Calculations on a substitutional selenium atom (site 3 of 4) in I in C2 (substituted fraction x = 1/24) with LDA yield a net spin moment of the cell of 1 μB and a largest spin moment on one atom of 0.437 μB. Calculations on the (001) Mg5Pt2 surface in C2/c (7.5 Å thick film) with r²SCAN yield a surface energy of 1.28 J/m². Calculations on the (11-20) CaLi4Sb2 surface in R-3m (9.3 Å thick film) with HSE yield an ionization energy of 4.26 eV. Calculations on the (010) MoW2 surface in Cmcm (13.3 Å thick film) with GGA-PBEsol yield a density of states within about 0.2 eV of the Fermi level of 0.676 states/eV per atom. Calculations on the (0001) Ag8Cu surface in R-3 (20.8 Å thick film) with r²SCAN+SOC yield a computed band gap of 0.00 eV. With r²SCAN, we obtain for the (100) surface of SrCd2Ge2 in I4/mmm (4.5 Å film) a mean distance to the nearest neighbour of 2.753 Å, a distance between the film's outermost nuclei of 2.478 Å and a shortest distance between two atoms of 2.575 Å. With r²SCAN, we obtain for a zinc-for-nickel substitution in Al9BaNi2 in P6/mmm (substituted fraction x = 1/4) a density of states within about 0.4 eV of the Fermi level of 0.388 states/eV per atom. Calculations on CrNbS5 in P21/m with rVV10 yield a formation energy of -0.87 eV per atom. With r²SCAN, we obtain for neutral gold on the rhodium site in Au2Bi4Rh in C2/m (28 atoms/cell) a density of states within about 0.4 eV of the Fermi level of 0.444 states/eV per atom. With PBEsol+SOC, we obtain for the (100) Ru2Si2U surface in I4/mmm (4.1 Å thick film) (remark: not the ground state) a computed band gap of 0.00 eV. In the lab, bulk Ru2Si2U (I4/mmm) shows a band gap of 0 eV (a metal, no gap). With HSEsol, we obtain for the (010) MgSb2Sr2 surface in Cmc21 (8.8 Å thick film) an electron affinity of 2.07 eV. With GGA-PBEsol, we obtain for the (100) Cl4FeLi surface in I-4 (11.1 Å thick film) an ionization energy of 7.48 eV. Calculations on the (001) LiO3Ru surface in Pnma (7.5 Å thick film) with HSE (remark: doubtful: it includes the strain energy of another functional's geometry) yield a surface energy of 0.43 J/m². Calculations on the (100) CuInMg2S4 surface in I-42m (5.6 Å thick film) with HSE yield an electron affinity of 3.44 eV. Calculations on the (110) AuMgY2 surface in P4/mmm (12.9 Å thick film) with LDA yield a computed band gap of 0.00 eV. With SevenNet-0 (machine-learned potential), we obtain for Ni5Pt3Zr in Imm2 a shear modulus (Hill average) of 56.22 GPa, a Young's modulus (Hill average) of 155.0 GPa, a highest zone-centre vibration of the computed cell of 217.7 cm⁻¹, an energy of mixing from ZrPt8 and ZrNi8 in the I4/mmm structure of -48.99 meV/atom, a Poisson's ratio (Hill average) of 0.379 and a longitudinal speed of sound in a polycrystal of 4.690 km/s. With r²SCAN, we obtain for a film with its surfaces parallel to the (100) planes of Ag2BaGaGe (thickness ≈ 9 Å, indices referred to the ordered cell, Au substituted for the outermost Ag) a work function of 3.57 eV. Calculations on ordered Hg0.8Zn0.2Se0.4Te0.6 in Imm2 with Stillinger-Weber (force field) yield a bulk modulus of 48 GPa. With LDA, we obtain for a nitrogen-for-oxygen substitution in Ca3OZn in R-3m (substituted fraction x = 1/7) (remark: doubtful: it includes the strain energy of another functional's geometry) a substitution energy of 3.30 eV. With vdW-DF2, we obtain for the (10-11) surface of GaSiO3 in P-31m (10.1 Å film) (remark: doubtful: it includes the strain energy of another functional's geometry) a surface energy of 1.14 J/m². Calculations on the (111) surface of L12 ZrPt3 in Pm-3m (6.9 Å film) with vdW-DF-cx (remark: doubtful: it includes the strain energy of another functional's geometry) yield a surface energy of 2.40 J/m². With r²SCAN, we obtain for a neutral P vacancy in YCuP in P63/mmc (24-atom cell) a mean outward shift of the defect site's first shell of neighbours of -0.028 Å and a largest shift of a host atom of 0.028 Å. With PET-OMat-S (machine-learned potential), we obtain for the (0001) Au4Mg3Y2 surface in P-3m1 (9.5 Å thick film) a surface energy of 0.62 J/m². Calculations on ordered YSc2PAs1.5Sb0.5 in Cm with r²SCAN yield a formation energy of -1.58 eV per atom. With r²SCAN, we obtain for a neutral rubidium vacancy in AgAuH6Rb2 in I4/mmm (pure-element reservoirs, 40-atom supercell) a formation energy of 3.61 eV. Calculations on a neutral calcium vacancy (site 1 of 2) in AuCa8Pt5 in I-4 (28 atoms/cell) with r²SCAN yield a largest shift of a host atom of 1.026 Å. Calculations on CoCuRu in P-3m1 with r²SCAN yield a density of states within about 0.2 eV of the Fermi level of 0.821 states/eV per atom, a spin polarisation near the Fermi level of -17.75 % and a largest spin moment on one atom of 1.954 μB. With GGA-PBEsol, we obtain for a neutral gold interstitial in As2AuBa2Ni in P-6m2 (pure-element reservoirs, 24-atom supercell) (remark: doubtful: two programs disagree under PBEsol) a formation energy of 0.06 eV. Calculations on the (010) NiSn2 surface in Pnma (8.0 Å thick film) with GGA-PBEsol yield a surface energy of 0.99 J/m². Calculations on the (100) CuMg4Zn surface in I422 (16.4 Å thick film) with PBEsol+D3(BJ) yield a work function of 3.54 eV. Calculations on the (110) CdHg2Se4Sn surface in Pmn21 (11.4 Å thick film) with HSE yield a computed band gap of 1.66 eV. Calculations on the (11-20) wurtzite MnTe surface (8.9 Å thick film) with GGA-PBEsol (remark: not the ground state) yield a surface energy of 0.35 J/m².